{"compound": "Mn2CoNi2Si", "space_group": "C2/m", "method": "r2SCAN", "volume per atom [A^3/atom]": 12.1}
{"compound": "ZrPb3O5", "space_group": "Pca2_1, #29", "method": "r²SCAN+rVV10", "volume per atom [A^3/atom]": 17.5}
{"compound": "HgPtCa2As2", "space_group": "Pmmn, #59", "method": "r²SCAN+rVV10", "volume per atom [A^3/atom]": 22.6}
{"compound": "Hf4La3N4", "space_group": "P-3m1, #164", "method": "r2SCAN", "volume per atom [A^3/atom]": 17.6}
{"compound": "NiMgLa2O5", "space_group": "Pnma, #62", "method": "r²SCAN+U", "volume per atom [A^3/atom]": 13.6}
{"compound": "Yb2LaN3", "space_group": "P-3m1, #164", "method": "r2SCAN", "volume per atom [A^3/atom]": 15.2}
{"compound": "Mn3GeC", "space_group": "Cmcm, #63", "method": "r2SCAN", "volume per atom [A^3/atom]": 11.8, "observed": "Mn3GeC (I4/mcm): volume = 11.68 Å³/atom (diffraction)"}
{"compound": "AlMn4Ti3", "space_group": "Im-3m, #229", "method": "PBEsol", "volume per atom [A^3/atom]": 12.7}
{"compound": "FeMnGe2", "space_group": "Imm2, #44", "method": "r2SCAN", "volume per atom [A^3/atom]": 14.8}
{"compound": "ZrSc2O4F2", "space_group": "Pbca, #61", "method": "r²SCAN+rVV10", "volume per atom [A^3/atom]": 11.1}
{"compound": "BaCaPd2O5", "space_group": "R3", "method": "r2SCAN", "volume per atom [A^3/atom]": 15.2}
{"compound": "ScTeI7", "space_group": "P-1", "method": "r²SCAN+rVV10", "volume per atom [A^3/atom]": 40.2}
{"compound": "Ba3Fe4Zn2As4P2", "space_group": "I4mm", "method": "r2SCAN", "volume per atom [A^3/atom]": 21.3}
{"compound": "Ga6Mn2P", "space_group": "Cmm2, #35", "method": "r2SCAN", "volume per atom [A^3/atom]": 17.4}
{"compound": "La2CoTiS5", "space_group": "Pnnm", "method": "r²SCAN+rVV10", "volume per atom [A^3/atom]": 20.2}
{"compound": "β-B2O3", "space_group": "Cmc2_1, #36", "method": "r2SCAN", "volume per atom [A^3/atom]": 7.5, "observed": "B2O3 (P3121): volume = 9.05 Å³/atom (diffraction)"}
{"compound": "BiGeNbSe6", "space_group": "P-1, #2", "method": "r²SCAN+rVV10", "volume per atom [A^3/atom]": 26.6}
{"compound": "L12 HfPt3", "space_group": "Pm-3m", "method": "r2SCAN", "volume per atom [A^3/atom]": 16.1, "observed": "HfPt3 (P63/mmc): volume = 15.83 Å³/atom (diffraction)"}
{"compound": "H2Si6CO11", "space_group": "Cm", "method": "r²SCAN+rVV10", "volume per atom [A^3/atom]": 16.6}
{"compound": "GaCo2F7", "space_group": "P6_3/mmc, #194", "method": "r²SCAN+U", "volume per atom [A^3/atom]": 12.3}
{"compound": "AlVTi2", "space_group": "Cmcm, #63", "method": "r2SCAN", "volume per atom [A^3/atom]": 16.1}
{"compound": "Co2MgLa", "space_group": "Pmma, #51", "method": "PBEsol", "volume per atom [A^3/atom]": 18.7}
{"compound": "Au4SrS3", "space_group": "R-3c, #167", "method": "r2SCAN", "volume per atom [A^3/atom]": 22.7}
{"compound": "MgDy2S4", "space_group": "Cmc2_1, #36", "method": "r2SCAN", "volume per atom [A^3/atom]": 21.6}
{"compound": "Ni2FeCr", "space_group": "I4/mmm, #139", "method": "r2SCAN", "volume per atom [A^3/atom]": 11.4}
{"compound": "AlMn3MoAs4", "space_group": "P3m1, #156", "method": "r²SCAN+rVV10", "volume per atom [A^3/atom]": 18.7}
{"compound": "In3ScS6", "space_group": "Pm, #6", "method": "r²SCAN+rVV10", "volume per atom [A^3/atom]": 23.8}
{"compound": "CoLa2Sb3", "space_group": "P2_1/m, #11", "method": "r²SCAN+rVV10", "volume per atom [A^3/atom]": 28.2}
{"compound": "Be26Si3P16", "space_group": "C222, #21", "method": "r2SCAN", "volume per atom [A^3/atom]": 13.4}
{"compound": "In12P10S3", "space_group": "Cmc2_1, #36", "method": "r²SCAN+rVV10", "volume per atom [A^3/atom]": 25.9}
{"compound": "CsCeBO3CN2", "space_group": "P-1, #2", "method": "r²SCAN+rVV10", "volume per atom [A^3/atom]": 16.1}
{"compound": "CuNi4Se5", "space_group": "Pmmn", "method": "r²SCAN+rVV10", "volume per atom [A^3/atom]": 16.6}